DFT results

Formula  Symmetry  System  Theory  Remark  Result  observed
Na8 O1 Se3  Pm3̄m  -  DFT (PBEsol)  -  Hill shear modulus 13.48 GPa; aggregate Young's modulus Y (VRH) 34.80 GPa; maximum phonon frequency at Γ (simulation cell) 256.0 1/cm; Poisson's ratio (Hill) 0.291; aggregate compressional wave velocity V_P 4.150 km s⁻¹; transverse sound velocity v_t of the polycrystalline aggregate 2.253 km s⁻¹  -
Fe1 La2 O6 Zn1  R3̄  pressurized to 10 GPa  PBEsol+SOC  -  net spin moment 0.20 Bohr magnetons per atom  -
Ge2 Lu1 O7 Sc1  C2  at the lattice parameters of LaScGe₂O₇  hybrid DFT (HSE06)  -  mean distance to the closest neighbouring atom 1.843 Å; mean Lu-site bond distance (CN = 6) 2.310 Å  -
CuGaSn2O6  R3  -  SevenNet-l3i5 (machine-learned potential)  without LO-TO splitting  top zone-centre optical mode 553 1/cm  -
As2 S1 Sc3  Immm  -  DFT-LDA  -  heat of formation -1.77 eV atom⁻¹  -
In5GaS8  I-4  +1% uniaxial strain along [110]  hybrid DFT (HSE06)  -  volume 23.5 Å^3/atom  -
Cd1 In1 P1 Te1  R3m  -  DFT (PBEsol)  -  volume 29.4 Å^3/atom  -
Ge7S2Se2Te3  C2/m  -  DFT (r2SCAN)  -  calculated VBM–CBM gap 0.20 eV  -
Al2 Ba1 O7 Sb2  R32  -  DFT (r2SCAN)  -  total (electronic + ionic) dielectric constant 8.2  -
Nb4 Ta3  I4/mmm  (110) in-plane biaxial strain of +1.5%, no out-of-plane cell relaxation  optB86b-vdW  -  electronic density of states near the Fermi level (within about 0.2 eV) 1.569 states/eV per atom  -
Cd1 Cu2 Zr1  Fm3̄m  at the lattice parameters of ZrCu₂Ga  DFT (r2SCAN)  -  mean distance to the closest neighbouring atom 2.676 Å; mean Cd-site bond distance (CN = 8) 2.676 Å  -
KRbMg3GeP4  P2  -  DFT (r2SCAN)  -  heat of formation -0.64 eV atom⁻¹  -
In1 Na1 Se2  I4̄2d  at the lattice parameters of NaGaSe₂  DFT (PBEsol)  without LO-TO splitting  top zone-centre optical mode 254 1/cm  -
LiAlGe  F-43m  -  DFT (PBEsol)  -  incompressibility 60 GPa  -
O4 Pb3  Pbam  +4.5% [010] uniaxial strain, lateral dimensions fixed  DFT (r2SCAN)  -  mean distance to the closest neighbouring atom 2.240 Å; minimum first-shell coordination distance d_min of O 2.188 Å; longest center-to-vertex distance in the O coordination polyhedron 2.580 Å  -
HfAuZn4  P6/mmm  -  DFT-LDA  -  volume 14.9 Å^3/atom  -
Hf1 Ir1 Rh1 Sn1  F4̄3m  -  r2SCAN-L  -  volume 17.2 Å^3/atom  -
WRu2Ni  P4/mmm  +2% uniaxial strain along [001], other dimensions held  DFT (r2SCAN)  doubtful: differences from other cells or methods may come from unequal k-meshes, smearings or other settings; without LO-TO splitting  top zone-centre optical mode 225 1/cm  -
C3 Lu2 N6  C2/m  -  DD-RSH-CAM+SOC  -  calculated VBM–CBM gap 4.55 eV  -
Al1 Mg1 Zr2  Cmmm  at the lattice parameters of Zr₂ZnAl  DFT (r2SCAN)  -  electron-phonon resistivity at 300 K 30.7 micro-ohm cm  -
Ag2 Ge1 Hg1 Te4  I4̄2m  -  r2SCAN+SOC  -  heat of formation -0.13 eV atom⁻¹  -
F1 O4 Rb3 S1  P4̄3m  -  DFT (PBEsol)  -  incompressibility 30 GPa  -
ScTiSnN  P-6m2  -  SevenNet-0 (machine-learned potential)  without LO-TO splitting  top zone-centre optical mode 406 1/cm  -
Li1 Se1  P1̄  -  hybrid DFT (HSE06)  -  calculated VBM–CBM gap 1.69 eV  -
Nb2 P4 Ti1 W1  Pmm2  -  DFT (r2SCAN)  -  electronic density of states near the Fermi level (within about 0.2 eV) 0.269 states/eV per atom  -
Au1 Lu3 O6  P1̄  at the lattice parameters of Lu₃CuO₆  DFT (r2SCAN)  -  lowest optical phonon frequency at Γ (imaginary shown as negative) 77.52 1/cm  -
As1 Ga1 Na1  C2/m  -  hybrid DFT (HSE06)  -  calculated min. direct gap 0.945 eV  -
Cd2 O6 Sr1 W1  C2/m  -  DD-RSH-CAM+SOC  -  calculated min. direct gap 4.545 eV  -
MgSiO₃ ilmenite  -  -  hybrid DFT (HSE06)  -  calculated min. direct gap 8.114 eV  MgSiO3 (enstatite, Pbca): band gap = 8.8 eV (300 K, normal-incidence specular reflectance)
ordered SnS₀.₈Se₀.₂  I4/mmm  -  r2SCAN+SOC  doubtful: the gap is so narrow that the bands may be crossed or inverted  calculated VBM–CBM gap 0.13 eV  SnS0.8Se0.2 (alloy, orthorhombic, Pnma): smallest direct gap = 1.2 eV (film, UV-Vis transmission)
ordered HgS₀.₆Te₀.₄  R3m  -  hybrid DFT (HSE06)  -  calculated VBM–CBM gap 0.00 eV  -
Ag1 Ga1 Ge1 Se4  I4̄  -  hybrid DFT (HSE06)  -  Θ_D (elastic) 212.2 K  -